Calculated properties

DFT-r2SCAN run on Mn4Y3LaSi4 [P4mm, No. 99] finished: largest atom-resolved magnetic moment = 3.61 Bohr magnetons, saturation magnetic polarisation Js = 0.00 T, magnitude of the spin polarisation of the Fermi-level density of states = 0.00 %, E(lowest non-FM order) − E(FM) = -188 meV per magnetic atom
r2SCAN+U run on Co15PbBa16O48 [P-1, No. 2] (remark: the magnetic order is undecided) finished: largest atom-resolved magnetic moment = 0.96 Bohr magnetons, saturation magnetic polarisation Js = 0.03 T, E(lowest non-FM order) − E(FM) = -4 meV per magnetic atom
DFT-r2SCAN run on Ir6Sr4O19 [I23, No. 197] finished: largest atom-resolved magnetic moment = 0.51 Bohr magnetons, saturation magnetic polarisation Js = 0.00 T, magnitude of the spin polarisation of the Fermi-level density of states = 0.00 %, E(lowest non-FM order) − E(FM) = -19 meV per magnetic atom
r2SCAN+rVV10 run on Cr3TeI7 [P3m1, No. 156] finished: largest atom-resolved magnetic moment = 3.13 Bohr magnetons, saturation magnetic polarisation Js = 0.29 T, E(lowest non-FM order) − E(FM) = 3 meV per magnetic atom
DFT-r2SCAN run on Fe8Al [R-3] finished: largest atom-resolved magnetic moment = 2.75 Bohr magnetons, saturation magnetic polarisation Js = 2.21 T, magnitude of the spin polarisation of the Fermi-level density of states = 32 %, E(lowest non-FM order) − E(FM) = 250 meV per magnetic atom
DFT-r2SCAN run on NpSi2 (neptunium disilicide) [I4_1/amd, No. 141] finished: largest atom-resolved magnetic moment = 3.60 Bohr magnetons, saturation magnetic polarisation Js = 0.00 T, magnitude of the spin polarisation of the Fermi-level density of states = 0.00 %, E(lowest non-FM order) − E(FM) = -93 meV per magnetic atom
r2SCAN+U run on Fe4Mn3LaO12 [Im-3, No. 204] finished: largest atom-resolved magnetic moment = 3.95 Bohr magnetons, saturation magnetic polarisation Js = 0.00 T, E(lowest non-FM order) − E(FM) = -130 meV per magnetic atom
DFT-r2SCAN run on MoCoP [Pnma] (remark: the magnetic order is undecided) finished: largest atom-resolved magnetic moment = 0.38 Bohr magnetons, saturation magnetic polarisation Js = 0.04 T, magnitude of the spin polarisation of the Fermi-level density of states = 38 %, E(lowest non-FM order) − E(FM) = 3 meV per magnetic atom
DFT-r2SCAN run on Fe2Mn5 [C2/c, No. 15] finished: largest atom-resolved magnetic moment = 3.58 Bohr magnetons, saturation magnetic polarisation Js = 0.00 T, magnitude of the spin polarisation of the Fermi-level density of states = 0.00 %
r2SCAN+rVV10 run on NpHg2O4 [C2/c, No. 15] finished: largest atom-resolved magnetic moment = 0.96 Bohr magnetons, saturation magnetic polarisation Js = 0.00 T, E(lowest non-FM order) − E(FM) = -7 meV per magnetic atom
r2SCAN+rVV10 run on NiTaCs2Te4 [C2/c, No. 15] (remark: the magnetic order is undecided) finished: largest atom-resolved magnetic moment = 0.82 Bohr magnetons, saturation magnetic polarisation Js = 0.04 T, E(lowest non-FM order) − E(FM) = 0.0 meV per magnetic atom
DFT-r2SCAN run on MnTh4O4Se5 [C2/m] finished: largest atom-resolved magnetic moment = 4.00 Bohr magnetons, saturation magnetic polarisation Js = 0.00 T, E(lowest non-FM order) − E(FM) = -12 meV per magnetic atom
DFT-r2SCAN run on Pd3Fe [I4/mmm, No. 139] finished: largest atom-resolved magnetic moment = 3.53 Bohr magnetons, saturation magnetic polarisation Js = 0.85 T, magnitude of the spin polarisation of the Fermi-level density of states = 33 %, E(lowest non-FM order) − E(FM) = 123 meV per magnetic atom [experiment: Pd3Fe (Cu3Au type, Pm-3m): saturation moment per atom 1.06 μB (300 K); Pd3Fe (ordered AuCu3 type, Pm-3m): ordered moment 2.73 μB (for Fe)]
DFT-r2SCAN run on MgGdCsS3 [Cmcm, No. 63] finished: largest atom-resolved magnetic moment = 6.97 Bohr magnetons, saturation magnetic polarisation Js = 0.00 T, E(lowest non-FM order) − E(FM) = -3 meV per magnetic atom
DFT-r2SCAN run on Ca4Co3O10 [P21/c] (remark: the magnetic order is undecided) finished: largest atom-resolved magnetic moment = 0.78 Bohr magnetons, saturation magnetic polarisation Js = 0.18 T, E(lowest non-FM order) − E(FM) = -1 meV per magnetic atom
DFT-r2SCAN run on Sn2MnY [C2/m, No. 12] finished: largest atom-resolved magnetic moment = 3.86 Bohr magnetons, saturation magnetic polarisation Js = 0.00 T, magnitude of the spin polarisation of the Fermi-level density of states = 0.00 %, E(lowest non-FM order) − E(FM) = -121 meV per magnetic atom